DFT results

In the lab, Nb2O5 (C2/m) shows a volume of 14.64 Å³/atom (diffraction). With AM05, we obtain for R-Nb2O5 a V/N of 14.0 Å³/atom.